optB86b-vdW run on Li2Ag2ScTe4 (P-3m1) finished: cell volume per atom = 24.7 Å³/atom
r2SCAN run on tetragonal DyPdCuSi2 (dysprosium palladium copper silicide) (I-4m2) finished: line resistivity at 8 nm linewidth and 300 K (square cross-section, r2SCAN) = 17.7 μΩ-cm
r2SCAN run on L21 TmPd2Sn finished: cell volume per atom = 18.7 Å³/atom; vs measured: volume 19.14 Å³/atom (diffraction)
r2SCAN+rVV10 run on tetragonal Cs2NiSe16 (cesium nickel selenide) (P-4b2) finished: density = 4.77 g cm⁻³, E_compound − E_competing phases = -1 meV per atom, cohesive energy Ec = 2.95 eV per atom
r2SCAN run on rhombohedral ScNiH6 (scandium nickel hydride) (R-3m) finished: cell volume per atom = 6.6 Å³/atom
r2SCAN run on CoPt3 (Cmmm) finished: magnetic moment per atom = 0.77 μB per atom; vs measured: Co0.25Pt0.75 (Pm-3m): saturation moment per atom 0.7 μB
r2SCAN run on LiY6Al3S14 (P3) finished: magnetic moment per atom = 0.00 μB per atom
r2SCAN+rVV10 run on Li5Te4I (I4/mmm) finished: cell volume per atom = 23.8 Å³/atom
r2SCAN run on orthorhombic Sc2NbB5 (scandium niobium boride) (Cmcm), (010) facet finished: γ_surf = 3.10 J/m²
r2SCAN run on cubic AlCr2Te4 (aluminum chromium telluride) (Fd-3m) finished: calculated energy band gap = 0.00 eV
r2SCAN run on orthorhombic Ta-W compound TaW3 (Imma) finished: cell volume per atom = 16.3 Å³/atom
r2SCAN run on L-antimony(III) oxyfluoride (Pnma) finished: static dielectric constant ε0 in the Fröhlich polaron model = 20.5
r2SCAN+U run on Mg7VO8 (Fm-3m) finished: E_form = -2.92 eV per atom
r2SCAN run on tetragonal LaTcO5 (lanthanum technetium oxide) (P4/nmm) finished: cell volume per atom = 17.6 Å³/atom
HSE06, of the electrons alone, at long wavelengths run on triclinic Ba4Mg2B3C9O15N9 (P1) finished: optical birefringence = 0.251, refractive index = 1.751
r2SCAN+U run on triclinic Li4MoO5 (lithium molybdenum oxide) (P-1) finished: E_form = -2.25 eV per atom
Boltzmann equation in the hybrid HSE06 run on rhombohedral GaSi2P (R3m), temperature: 300 finished: Tr(κph)/3 at room temperature at the HSE06 level = 66.2 W m-1 K-1, lattice contribution to the thermal conductivity at room temperature, minimized over direction (Boltzmann equation, HSE06 hybrid functional) = 58.21 W m-1 K-1, HSE06 Boltzmann-transport lattice thermal conductivity anisotropy (highest/lowest direction) at room temperature = 1.20, average phonon broadening relative to mode frequency at room temperature from the BTE with the HSE06 hybrid functional = 0.47 %, fractional contribution of the wave-like channel to κph at room temperature (BTE, HSE06 force constants) = 0.20 %
r2SCAN run on monoclinic V5ReH3 (vanadium rhenium hydride) (Cm) finished: density = 8.40 g cm⁻³, E_compound − E_competing phases = 79 meV per atom, cohesive energy Ec = 4.45 eV per atom, density of states at the Fermi energy = 0.23 per eV per atom
PBEsol run on tetragonal Zr2Ir2GeTe (P-4m2) finished: density = 10.68 g cm⁻³, E_compound − E_competing phases = 56 meV per atom
r2SCAN run on tetragonal Sm-Mg-Bi compound Sm5Mg14Bi5 (P4/mmm) finished: E_form = -0.45 eV per atom
r2SCAN run on AcTiO3 (Pnma), wavelength: 633, thickness: 10 finished: CIE a* = 6, b* color value (+ yellow, − blue) = -8, chroma in the L*a*b* color space = 10, solar absorptance of a flat surface = 69 %, T_vis (daylight, 10 nm thick film) = 90 %
r2SCAN+rVV10 run on In2Te (P4/nmm), (211) surface finished: γ_surf = 0.38 J/m²
r2SCAN run on tetragonal Fe-Ni compound FeNi2 (P4/mmm), (113) facet finished: γ_surf = 2.31 J/m²
linear response in r2SCAN run on hexagonal Zr5Ge3 (zirconium germanide) (P63/mcm) finished: electron-phonon mass enhancement parameter λ = 0.27